Computed values

| crystal | space group | system | theory | remark | ΔHf [eV/atom] | expt. |
|---|---|---|---|---|---|---|
| Ba3HfTi2O9 | P-3m1 | - | WC | doubtful: it includes the strain energy of another functional's geometry | -3.26 | - |
| trigonal Au3Cu2BiIn2Sn | P3m1 | - | PET-OMAD-S (machine-learned potential) | - | -0.01 | - |
| orthorhombic ordered Zr0.5Ti0.5Si | Pmn21 | - | r2SCAN | - | -0.88 | - |
| β-nickel monoaluminide | - | - | PBE | - | -0.67 | formation enthalpy -120 kJ/mol (give or take 0.041, by oxide melt solution calorimetry) |
| orthorhombic IrPd2Ni3Si3 | Amm2 | - | PBEsol | - | -0.65 | - |
| orthorhombic TaTiCo6Al4 | Pmm2 | - | MACE-MPA-0 (machine-learned potential) | - | -0.51 | - |
| chalcopyrite magnesium silicon nitride | I-42d | - | PBEsol | doubtful: it includes the strain energy of another functional's geometry | -1.22 | - |
| Sc3AlInN5 | Imm2 | - | LDA | doubtful: it includes the strain energy of another functional's geometry | -1.68 | - |
| tetragonal ordered Hf0.5Zr0.5SiO4 | I-4m2 | - | PBEsol | doubtful: it includes the strain energy of another functional's geometry | -3.20 | - |
| tetragonal ordered Ba0.5Sr0.5TaNO2 | I-42m | - | MACE-MPA-0 (machine-learned potential) | - | -2.44 | - |
| orthorhombic HfZrTiN3 | Imm2 | - | PBEsol | - | -1.94 | - |
| Zr4Ni7Ge6 | Im-3m | - | PBEsol | doubtful: it includes the strain energy of another functional's geometry | -0.69 | - |
| luzonite AlGa3As4 | P-43m | - | PBE | - | -0.38 | - |
| triclinic ordered Sb2Se0.25S0.25Te2.5 | P-1 | - | PET-OMAD-S+D3(BJ) (machine-learned potential) | - | -0.15 | - |
| monoclinic TiSiN2O | Cc | - | r2SCAN+rVV10 | doubtful: it includes the strain energy of another functional's geometry | -1.94 | - |
| TaTe2 | P63mc | sheet, 1 layer | LDA | doubtful: it includes the strain energy of another functional's geometry | -0.18 | - |
| tetragonal YSc2AlN4 | I-4m2 | - | LDA | - | -1.87 | - |
| HfTaTe4 | P2/m | - | r2SCAN+D3(BJ) | - | -0.66 | - |
| cubic ordered LuSe0.25S0.75 | Pm-3m | - | PBEsol+D3(BJ) | doubtful: it includes the strain energy of another functional's geometry | -1.97 | - |
| Cu5Al | P2/m | - | MACE-MPA-0 (machine-learned potential) | - | -0.09 | - |
| TaVWSi6 | I4mm | - | BLYP | doubtful: it includes the strain energy of another functional's geometry | 0.02 | - |
| orthorhombic InAl2PAs2 | Imm2 | - | PBE+D3(BJ) | doubtful: it includes the strain energy of another functional's geometry | -0.36 | - |
| tetragonal Cs2PbSnCl6 | P4/m | - | PET-OMat-S (machine-learned potential) | - | -1.67 | - |
| orthorhombic ordered Ga0.2Al0.8Sb | Imm2 | - | TPSS | doubtful: it includes the strain energy of another functional's geometry | -0.13 | - |
| trigonal Sn3SiGeC3 | P3m1 | - | PET-MAD-S 1.6 (machine-learned potential) | doubtful: it includes the strain energy of another functional's geometry | 0.48 | - |
| monoclinic ordered Li2MgSi0.5Ge0.5O4 | Pm | - | vdW-DF | - | -2.59 | - |
| Ga2Al2PNSb2 | P2 | - | MACE-MPA-0 (machine-learned potential) | - | -0.22 | - |
| VReSe2S2 | - | free-standing 2D crystal | LDA | - | -0.78 | - |
| monoclinic GeSi2N4 | P21/m | - | MACE-MPA-0 (machine-learned potential) | - | -0.81 | - |
| rhombohedral NaSr3SbO6 | R-3c | - | PBE | - | -2.33 | - |
| monoclinic ordered In0.25Ga0.5Al0.25P | Pm | - | PBE | - | -0.41 | - |
| monoclinic Sc3In2GaN6 | C2/m | - | MACE-MPA-0 (machine-learned potential) | - | -0.84 | - |